Computed values

We ran rev-vdW-DF2 on 1T-platinum diselenide [P-3m1] and found that its volume is 21 Å³/atom. Experiment gives PtSe2 (P-3m1) a volume of 20.18 Å³/atom (diffraction).
When Ge3Si3N8 [Pm] (+2% biaxial strain in the (010) plane) is calculated with GGA-PBEsol, the mean electron mass is 0.36 m_e.
When Ti2CO2 [I-4m2] (at 3 GPa) is calculated with HSE, the calculated band gap is 1.7 eV.
We ran GGA-PBEsol on Zn2AuHf3 [P-3m1] (+1% uniaxial strain along [0001]) and found that its volume is 18 Å³/atom.
When Ge5Si3 [P3m1] (at 4 GPa) is calculated with HSE, the calculated smallest direct gap is 1.083 eV.
We ran MACE-MPA-0 (machine-learned potential) on BST50 [Fm-3m] (at 7.5 GPa) and found that its volume is 12 Å³/atom.
We ran HSE06@PBE on Al4GaAs5 [Imm2] and found that its calculated band gap is 2.1 eV.
We ran r²SCAN on AlGaInN3 [Cc] and found that its mean electron mass is 0.20 m_e.
We ran GW (G₀W₀@PBE) on MoSSe [P-6m2] (+6.75% shear strain between [1-100] and [0001]) and found that its calculated band gap is 1.1 eV. Experiment gives MoSSe (P3m1) an optical gap of 1.78 eV (film, 1 layer, 0 K, photoluminescence of the neutral exciton).
We ran HSE on TiCaO2Se [P4/mmm] and found that its calculated band gap is 2.1 eV.
We ran GGA-PBEsol on GaAlInScN4 [Imma] (+1.6% biaxial strain in the (010) plane) and found that its volume is 11 Å³/atom.
We ran GFN1-xTB (tight binding) on SiC [P63/mmc] and found that its energy relative to the R3m structure is 857.4 meV/atom.